First-principles data

LiTaO3 in C2/c, -3% biaxial strain in the (100) plane | GLLB-SC | calculated E_gap 6.63 eV [lab value: unstrained LiTaO3 (R3c): band gap 4.7 eV]
triclinic Al2 Ge4 O11 in P1̄, +1% uniaxial strain along [010], other dimensions held | HSE06@PBE | calculated E_gap 4.21 eV
In3GaN2As2 in P3m1 | PBE+D3(BJ) | calculated E_gap 0.00 eV
AuIn in P3m1, -3% biaxial strain in the (0001) plane | DFT (PBE) | calculated E_gap 0.00 eV [lab value: unstrained AuIn (phase not stated): band gap 0 eV (a metal, no gap)]
ilmenite-type MgTiO₃, +2% biaxial strain in the (0001) plane | GW (G₀W₀@PBE) | calculated E_gap 5.39 eV [lab value: unstrained MgTiO3 (R-3): band gap 3.7 eV (298 K)]
tetragonal Hg1 Mn1 Te2 in P4̄m2, +0.75% biaxial strain in the (001) plane | DFT-LDA | calculated E_gap 0.46 eV
tetragonal Ba3 O9 Ti2 Zr1 in P4/mmm, +3% biaxial strain in the (100) plane, other dimensions held | DFT (PBEsol) | calculated E_gap 1.68 eV
hexagonal C1 Sn1 in P6₃mc, at 8 GPa | DFT (PBEsol) | calculated E_gap 1.16 eV
CsYCdSe3 in Cmcm, -1% biaxial strain in the (010) plane | HSE06@PBE | calculated E_gap 2.93 eV [lab value: CsYCdSe3 (Cmcm): optical gap 2.54 eV (for light along the 11.1 Å axis, at an unstated temperature, by optical absorption, on a single crystal)]
cubic Ge1 Sn7 in P4̄3m, -1.6% uniaxial strain along [110] | optB88-vdW | calculated E_gap 0.00 eV
cubic AlN in F4̄3m | GW (G₀W₀@PBE) | calculated E_gap 4.74 eV [lab value: band gap 5.4 eV (zincblende, 0 K)]
tetragonal Hf2 O8 Si1 Sn1 in I4̄m2 | PBE0@PBE | calculated E_gap 6.10 eV